Calculated properties

magnetite (Fe3O4) [Fd-3m]
functional: r²SCAN+rVV10
net magnetization: 0.6 Bohr magnetons per atom
experiment: saturation moment per atom 0.586 μB (inverse spinel, low temperature)

Au1 I1 [P4$_{2}$/ncm, No. 138]
functional: BLYP
remark: it relaxed far from the starting structure
a: 5.676 Å
c-axis length: 22.994 Å
experiment: a = 4.35, c = 13.73 Å (tetragonal, powder)

rock-salt RbCl [Fm-3m, No. 225]
functional: r2SCAN meta-GGA
frequency of the q = 0 transverse optical mode: 117 1/cm
experiment: zone-centre TO phonon 116 cm⁻¹ (infrared reflectivity oscillator fit)

Mg1 O5 Te2 [Pbcn, No. 60]
functional: HSEsol
a: 7.235 Å
length of lattice vector b: 10.613 Å
c-axis length: 5.894 Å
experiment: a = 7.239, b = 10.658, c = 5.988 Å (295 K, diffraction, on the paper's own axes)